Calculated properties

HSE06 predicts that Pb3CdSeTe3 [Cm] has a lattice parameter a of 14.77 Å, a b-axis lattice constant of 4.429 Å, a lattice constant c of 7.922 Å, a crystal density of 7.738 g/cm^3, an average nearest-neighbor distance of 2.993 Å and a conventional unit-cell parameter β of 98.09 degrees.
r²SCAN gives Mn3Fe7Co2Pd2 [P4mm] a N(E) within ~0.4 eV of EF of 0.759 states/eV per atom and a spin polarization around the Fermi energy of -14.27 %.
r²SCAN gives LiNbRhGa [F-43m] an elastic constant C44 of 119.8 GPa, an isotropic Poisson ratio (VRH) of 0.287, an isotropic aggregate VP of 5.861 km s⁻¹, a transverse wave speed cT in a polycrystalline solid of 3.206 km s⁻¹ and a Debye temperature from elastic constants of 439.7 K.
SCAN gives ordered Cd0.75Mg0.25Se [R3m] an electron effective mass m* of 0.12 m₀.
PET-OMat-S (machine-learned potential) gives V2Fe [I4/mmm] an elastic constant C44 of 85.01 GPa, an isotropic Poisson ratio (VRH) of 0.327, an isotropic aggregate VP of 6.519 km s⁻¹, a transverse wave speed cT in a polycrystalline solid of 3.306 km s⁻¹ and a Debye temperature from elastic constants of 477.8 K.
MN12-SX gives inverse perovskite Sr3GeO [Pnma] (at a pressure of 2 GPa) a calculated electronic band gap of 0.73 eV.
PBEsol predicts that Pb4CdSe5 [I4/mmm] has a cell volume per atom of 27.4 Å³/atom.
PBEsol predicts that Ti2Fe2Rh2SiAl [P-4m2] has a crystal density of 7.705 g/cm^3, an average nearest-neighbor distance of 2.527 Å, a lattice parameter a of 4.145 Å, a lattice constant c of 5.873 Å and an avg. NN distance at the Si site (8 neighbors) of 2.524 Å.
PBEsol gives BeCd4S5 [I-4] (biaxially strained by +2.25% in the (001) plane) a cell volume per atom of 22.3 Å³/atom.
PBEsol gives Ag3Cu3P2S8 [P1] a hole eff. mass (directional harmonic avg.) of 0.710 m₀.
MACE-MPA-0 (machine-learned potential) gives Pb3SnS4 [Pmma] a cell volume per atom of 26.9 Å³/atom.
PET-OMat-S+D3(BJ) (machine-learned potential) gives C6H4ClNO2 [P1] (at a pressure of 2 GPa) a cell volume per atom of 9.8 Å³/atom. In experiments on C6H4ClNO2 (P1) at ambient pressure, the volume is 11.08 Å³/atom (90 K, diffraction).
HSE06+D3(BJ) predicts that Pd3Sb2S8 [P-3m1] has an E_form of -0.29 eV/atom.
HSE06 gives CaHF [P4/nmm] a calculated smallest valence-to-conduction band gap at the same k-point of 3.827 eV.
r²SCAN predicts that GeMgSe2 [Cmc2_1] (remark: doubtful: it relaxed to a cell whose proportions differ from the given one's by over 8%) has a hole eff. mass (directional harmonic avg.) of 0.483 m₀.
r²SCAN gives Nb7Ni6 [R-3m] (at a pressure of 20 GPa) a N(E) within ~0.4 eV of EF of 0.891 states/eV per atom.